Simulation summary

According to PBE, orthorhombic MnFePdNi5 in Amm2, #38 (ε_biax = -1.5% in the (001) plane) has a volume per atom of 11.7 Å³ per atom.
At the r2SCAN level, monoclinic CrMnPt2Cd2 in Pm, #6 shows a magnetic moment of 0.00 μB per atom.
According to r2SCAN, tetragonal Cs2AuTlI6 in P4/mmm, #123 (at 4 GPa) (remark: doubtful) has an electronic density of states near the Fermi level (within about 0.2 eV) of 0.195 states/eV per atom.
At the GFN1-xTB (tight binding) level, tetragonal Ge3Si in P-4m2, #115 ([100], [001] shear strain component = +4.5%) shows a strain energy of 6.603 meV atom⁻¹ and a shearing stress of 1.977 GPa.
At the MACE-MPA-0 (machine-learned potential) level, rhombohedral SnZrS2 in R-3m, #166 shows a volume per atom of 22.9 Å³ per atom.
According to vdW-DF-cx, orthorhombic ScB3N4 in Imm2, #44 (at 3 GPa) has a computed min. direct gap of 1.950 eV.
Experimentally, unstrained CuMnO2 (C2/m) has an ordered moment of 3.03 μB (for Mn, 4 K, neutron powder diffraction). At the r2SCAN level, monoclinic CuMnO2 in C2/m, #12 ([001], [010] shear strain component = +1.8%) (remark: not the ground state) shows a maximum site-projected spin moment of 3.314 μB.
At the MACE-MPA-0 (machine-learned potential) level, rhombohedral NaLiNb2O6 in R3, #146 (remark: without LO-TO splitting) shows a highest phonon wavenumber at q = 0 (without LO–TO splitting) of 871 cm⁻¹.
According to PBEsol, orthorhombic Sr2AlMnO5F in Pmmm, #47 (remark: not the ground state) has a magnetic moment of 0.30 μB per atom.
At the PBE level, orthorhombic WCo7 in Pmm2, #25 shows an a-axis length of 2.581 Å, a lattice constant b of 4.062 Å, a unit cell dimension c of 8.707 Å, a crystallographic density D_x of 10.85 g cm⁻³, an avg. NN distance r_NN of 2.473 Å and a shortest Co–neighbor distance in the first coordination shell of 2.442 Å.
At the rev-vdW-DF2 level, GaBNP in P3m1 (at 1.5 GPa) shows an a-axis length of 2.586 Å, a unit cell dimension c of 8.898 Å, a crystallographic density D_x of 4.044 g cm⁻³, an avg. NN distance r_NN of 2.040 Å, a shortest P–neighbor distance in the first coordination shell of 2.586 Å and a d_max from P to its first coordination shell of 2.757 Å.
According to PBEsol, triclinic Na4CuPdF8 in P-1, #2 (ε_biax = -0.8% in the (100) plane) has a maximum site-projected spin moment of 0.695 μB, a strain energy of 0.326 meV atom⁻¹ and a mean in-plane stress (negative in compression) of -0.489 GPa.
At the r2SCAN level, monoclinic PtPdGeSi in P2_1/m, #11 shows an electronic density of states near the Fermi level (within about 0.2 eV) of 0.273 states/eV per atom.
According to PBEsol, orthorhombic Sc2GaN3 in Immm, #71 (+1.2% [100] uniaxial strain) has a strain energy of 1.776 meV atom⁻¹ and a tension-positive uniaxial stress of 4.569 GPa.
At the MACE-MPA-0 (machine-learned potential) level, monoclinic Cd4SbB3O10 in Cm, #8 shows a lowest optical-branch frequency at the BZ center (negative for an imaginary mode) of 53.26 cm⁻¹.
At the PET-MAD-S 1.6 (machine-learned potential) level, trigonal InAlP2 in P3m1, #156 (ε_biax = -1% in the (11-20) plane) shows a volume per atom of 22.8 Å³ per atom.
According to PBE+D3(BJ), 1T-HfSe2 has a lowest optical-branch frequency at the BZ center (negative for an imaginary mode) of 97.92 cm⁻¹.
At the MACE-MPA-0 (machine-learned potential) level, monoclinic Zn3Al2Ge3N8 in Pm, #6 shows a lowest optical-branch frequency at the BZ center (negative for an imaginary mode) of 58.89 cm⁻¹.
According to revPBE, cubic AgPdAl2 in Fm-3m, #225 has an electronic density of states near the Fermi level (within about 0.2 eV) of 0.211 states/eV per atom and a Fermi velocity averaged over the Fermi surface of 12.59 10⁵ m/s.
According to vdW-DF2, monoclinic AgH4AsO4 in P2/m, #10 has a harmonic mean of the directional hole effective masses of 1.445 mₑ.
According to revPBE, cubic Al3GaN4 in Pm-3m, #221 (remark: without LO-TO splitting) has a highest phonon wavenumber at q = 0 (without LO–TO splitting) of 653 cm⁻¹.
At the PBE0@PBE level, NaAgBrI in R3m shows a computed bandgap energy of 3.75 eV.
According to PBEsol, MgTa2O6 in P42/mnm (+3.6% uniaxial strain along [001]) (remark: doubtful: the k-points may have missed a band edge, or a crossing of bands) has an electron effective mass m* of 1.28 mₑ.
At the PET-OMat-S (machine-learned potential) level, trigonal Si6CGe5 in P3m1, #156 (ε_biax = +0.8% in the (0001) plane) shows a strain energy of 1.346 meV atom⁻¹ and a mean in-plane stress (negative in compression) of 1.361 GPa.
At the SevenNet-0+D3(BJ) (machine-learned potential) level, rhombohedral ScIn2GaO6 in R3, #146 shows a volume per atom of 11.9 Å³ per atom.
At the PBEsol level, a sheet of MoS2 (+2.4% in-plane biaxial strain) shows an E_vac − E_CBM of 4.52 eV.
At the PET-MAD-S 1.6 (machine-learned potential) level, Li6SnWS8 in P-42m shows a formation energy of -1.02 eV atom⁻¹.
At the MACE-MPA-0 (machine-learned potential) level, tetragonal SrCaHfIrO6 in I-4, #82 shows a volume per atom of 12.9 Å³ per atom.
According to PBE, monoclinic SnGe3Si2N8 in Pm, #6 (+0.75% [100] uniaxial strain) has a volume per atom of 12.6 Å³ per atom.
At the PET-MAD-S 1.6 (machine-learned potential) level, Zr2Ge2PCl in P4mm shows an incompressibility of 111 GPa.
At the SevenNet-0 (machine-learned potential) level, PdNiGeSi in Pm (remark: doubtful: it relaxed to a cell whose proportions differ from the given one's by over 8%) shows a volume per atom of 14.3 Å³ per atom.
At the r2SCAN level, rhombohedral KLiNb2O6 in R3, #146 (remark: doubtful) shows an electron effective mass m* of 2.22 mₑ.